Within B3LYP, chalcopyrite copper aluminum diselenide (space group I4̄2d) (based on the r2SCAN crystal structure) is found to have a calculated minimum direct band gap of 2.60 eV. As measured, it has a band gap of 2.71 eV (chalcopyrite).
Within r2SCANh, stibnite Sb2S3 (space group Pnma) is found to have a calculated minimum direct band gap of 2.11 eV. When it is measured, the smallest direct gap is 1.72 eV (single crystal, direct, optical absorption).
orthorhombic thallium tantalum sulfide TlTaS₃ (space group Pnma) (based on the r2SCAN crystal structure) was studied in G₀W₀@HSE06, where its calculated minimum direct band gap equals 1.42 eV. In experiments on it, the optical gap is 0.78 eV (at an unstated temperature).
tetragonal lanthanum oxychloride (space group P4/nmm) (based on the r2SCAN crystal structure) was studied in B3LYP, where its calculated minimum direct band gap equals 6.09 eV.
ScCl3 (space group R-3) was studied in RPBE, where its calculated minimum direct band gap equals 3.94 eV.
Within B3LYP, orthorhombic cesium copper niobium selenide Cs₂CuNbSe₄ (space group Fddd) is found to have a calculated minimum direct band gap of 3.23 eV.
Within r2SCAN with spin-orbit coupling, tetragonal zinc phosphide (based on the r2SCAN crystal structure) is found to have a calculated minimum direct band gap of 0.67 eV. When it is measured, the band gap is 1.5 eV (300 K, direct).
Rb5Li6B11O22 (space group C2) (on the r2SCAN structure) was studied in G₀W₀@r2SCAN, where its calculated minimum direct band gap equals 7.90 eV.
LiN3 (space group C2/m) was studied in optB86b-vdW, where its calculated minimum direct band gap equals 4.11 eV.
Within r2SCAN-L, orthorhombic iridium(III) sulfide (space group Pbcn) is found to have a calculated minimum direct band gap of 0.94 eV.
Within PBE0, neodymium aluminate perovskite (space group R3̄c) (remark: 4f levels left out) is found to have a calculated minimum direct band gap of 6.61 eV.
rhodochrosite (MnCO3) (space group R-3c) was studied in PBE0, where its calculated minimum direct band gap equals 6.44 eV.